First-principles data

In the lab, Co2P2Sr (I4/mmm) shows a volume of 16.71 Å³/atom (diffraction). At the PBEsol level, tetragonal Co<sub>2</sub>P<sub>2</sub>Sr in I4/mmm, #139 shows a volume of 16 Å³ per atom.